r2SCAN predicts that BaBi4Sn4O15 [Cmc2_1, orthorhombic] has a volume per atom of 14.3 Å³ per atom.

r2SCAN gives Cu3VTeS3 [R3m, rhombohedral] a volume per atom of 20.8 Å³ per atom.

HSE06 predicts that NaCuTe [P4/nmm] has a volume per atom of 23.0 Å³ per atom. Experiment gives it a volume of 22.73 Å³/atom (diffraction).

r2SCANh predicts that AcScO3 [R-3c, rhombohedral] has a volume per atom of 13.8 Å³ per atom.